Task: estimate the MACE-MPA-0 (machine-learned potential) result for cubic perovskite potassium copper fluoride.
Answer: volume 13.7 Å³/atom
Experimentally, KCuF3 (I4/mcm) has a volume of 13.49 Å³/atom (diffraction).

Task: estimate the rev-vdW-DF2 result for InGaSe₂Te [Cm].
Answer: volume 26.1 Å³/atom

Task: estimate the PBEsol result for Co5Pd [Cm] (no spin).
Answer: volume 10.8 Å³/atom

Task: estimate the PBEsol result for rock-salt LaSb [Fm-3m].
Answer: volume 33.6 Å³/atom
As measured, it has a volume of 33.93 Å³/atom (diffraction).

Q: What does PBE give for LaFe4Sb12 [Im-3]?
A: The volume is 22.8 Å³/atom.

Task: estimate the PBE result for ZrNbSi₂ [Pmmm] (at 10 GPa).
Answer: volume 15.9 Å³/atom

Q: What does PBE give for rock-salt tin telluride?
A: The volume is 32.9 Å³/atom.
In the lab, it shows a volume of 31.11 Å³/atom (diffraction).

Q: What does MACE-MPA-0 (machine-learned potential) give for GeSc₂SeTe₃ [Imm2] (biaxially strained by +3% in the (100) plane)?
A: The volume is 30.1 Å³/atom.

Task: estimate the PET-MAD-S 1.6 (machine-learned potential) result for Ni₂AgSn [Fm-3m].
Answer: volume 14.5 Å³/atom

Task: estimate the PET-MAD-S 1.6 (machine-learned potential) result for Sr₂TiSnO₆ [P4/mmm] (P4/mmm ordered phase, 67% dissimilar pairs).
Answer: volume 12.7 Å³/atom

Task: estimate the PET-OMAD-S (machine-learned potential) result for Pb₂HfSnO₆ [P4mm].
Answer: volume 13.9 Å³/atom

Q: What does LDA give for Zn₂SSe [P3m1] (biaxially strained by +1.2% in the (0001) plane)?
A: The volume is 20.6 Å³/atom.

Q: What does SevenNet-l3i5 (machine-learned potential) give for Mn3Ni3SbP2 [P-6]?
A: The volume is 12.6 Å³/atom.

Task: estimate the PET-OMat-S+D3(BJ) (machine-learned potential) result for 3R-silver indium oxide.
Answer: volume 15.0 Å³/atom
As measured, it has a volume of 14.63 Å³/atom (diffraction).

Q: What does PBE give for fcc iron [Fm-3m] (remark: not the ground state)?
A: The volume is 10.6 Å³/atom.
In the lab, it shows a volume of 11.58 Å³/atom (diffraction).

Q: What does GFN1-xTB (tight binding) give for Co4GeSi3 [P21]?
A: The volume is 12.7 Å³/atom.

Q: What does PBE+D3(BJ) give for HfSe₂ (hafnium diselenide) [P-3m1] (at 2 GPa)?
A: The volume is 23.1 Å³/atom.

Task: estimate the PBE result for SiGe [P6₃/mmc] (at 4.5 GPa).
Answer: volume 17.3 Å³/atom

Task: estimate the GFN1-xTB (tight binding) result for HfTi₅C₃N₃ [Pm].
Answer: volume 9.8 Å³/atom

Task: estimate the MACE-MPA-0 (machine-learned potential) result for AsNbO₄ [Pna2₁] (uniaxially strained by +1.6% along [001]).
Answer: volume 14.5 Å³/atom

Q: What does r2SCAN give for Ta₂Nb₃N₅ [R-3m] (at 10 GPa)?
A: The volume is 10.4 Å³/atom.

Task: estimate the r2SCAN+rVV10 result for AuYH₄ [Cmmm].
Answer: volume 10.8 Å³/atom

Task: estimate the GFN1-xTB (tight binding) result for SnSi₃ [C2/m].
Answer: volume 24.1 Å³/atom

Task: estimate the PET-MAD-S 1.6 (machine-learned potential) result for GaInPSb [R3m] (+0.8% uniaxial strain along [0001]).
Answer: volume 27.3 Å³/atom